Calculated properties

## AlS [P63/mmc]
HSE06+D3 results
a-axis length: 3.548 Å
unit-cell edge length c: 16.20 Å
calculated density: 2.220 g/cm³
average nearest-neighbor distance: 2.302 Å
shortest S–neighbor distance in the first coordination shell: 2.302 Å
first-shell S bond distance (max.): 2.302 Å

## K1 Rb3 S2 [P-4m2]
hybrid DFT (HSE06) results
a-axis length: 5.447 Å
unit-cell edge length c: 7.702 Å
calculated density: 2.614 g/cm³
average nearest-neighbor distance: 3.327 Å

## NiPSe3 [C2/m], +1.2% biaxial strain in the (001) plane
r2SCAN+rVV10 results
remark: not the ground state
a-axis length: 6.216 Å
unit-cell edge length b: 10.77 Å
unit-cell edge length c: 6.885 Å
calculated density: 4.934 g/cm³
average nearest-neighbor distance: 2.280 Å
shortest Se–neighbor distance in the first coordination shell: 2.216 Å
measured: NiPSe3 (C2/m): a = 6.14 Å (on the paper's own axes)

## Ca2 Cd3 Se4 Te1 [Cm], uniaxial strain ∥ [100]: +0.75%
hybrid DFT (HSE06) results
a-axis length: 13.21 Å
unit-cell edge length b: 5.881 Å
unit-cell edge length c: 9.280 Å
calculated density: 5.587 g/cm³
average nearest-neighbor distance: 2.826 Å
shortest Cd–neighbor distance in the first coordination shell: 2.713 Å

## Ca2Mg3Pd2 [C2/m], +2% biaxial strain in the (001) plane
DFT (r2SCAN) results
a-axis length: 10.80 Å
unit-cell edge length b: 4.379 Å
unit-cell edge length c: 7.577 Å
calculated density: 3.732 g/cm³
average nearest-neighbor distance: 2.834 Å
shortest Ca–neighbor distance in the first coordination shell: 3.056 Å

## N1 Ti1 V1 [P4/nmm]
DFT (r2SCAN) results
a-axis length: 3.038 Å
unit-cell edge length c: 7.135 Å
calculated density: 5.689 g/cm³
average nearest-neighbor distance: 1.986 Å

## Cd1 Hg4 Se2 Te3 [Imm2]
DFT (r2SCAN) results
a-axis length: 4.554 Å
unit-cell edge length b: 4.556 Å
unit-cell edge length c: 31.75 Å
calculated density: 7.339 g/cm³
average nearest-neighbor distance: 2.761 Å
shortest Hg–neighbor distance in the first coordination shell: 2.696 Å

## NiAs-type palladium monotelluride, -0.5% equibiaxial strain in (0001)
DFT (r2SCAN) results
a-axis length: 4.163 Å
unit-cell edge length c: 5.767 Å
calculated density: 8.979 g/cm³
average nearest-neighbor distance: 2.803 Å
shortest Pd–neighbor distance in the first coordination shell: 2.803 Å
first-shell Pd bond distance (max.): 2.884 Å
measured: unstrained PdTe (NiAs type, P63/mmc): a = 4.13, c = 5.66 Å (composition may deviate from nominal); unstrained PdTe (kotulskite, nickeline type, P63/mmc): density 9.18 g/cm³

## Al3 Cu1 Ru2 [Cmmm], at p = 7.5 GPa
DFT (r2SCAN) results
a-axis length: 4.077 Å
unit-cell edge length b: 12.33 Å
unit-cell edge length c: 3.018 Å
calculated density: 7.590 g/cm³
average nearest-neighbor distance: 2.508 Å
shortest Al–neighbor distance in the first coordination shell: 2.475 Å

## B1 P1 Ta2 [P63/mmc]
DFT (r2SCAN) results
a-axis length: 3.336 Å
unit-cell edge length c: 11.59 Å
calculated density: 12.00 g/cm³
average nearest-neighbor distance: 2.347 Å

## MgCu5 [P-62m]
DFT (r2SCAN) results
a-axis length: 4.538 Å
unit-cell edge length c: 4.198 Å
calculated density: 7.588 g/cm³
average nearest-neighbor distance: 2.547 Å

## SnMoS3Te [P3m1], at 4 GPa
r2SCAN+D3(BJ) results
remark: doubtful
a-axis length: 3.281 Å
unit-cell edge length c: 13.12 Å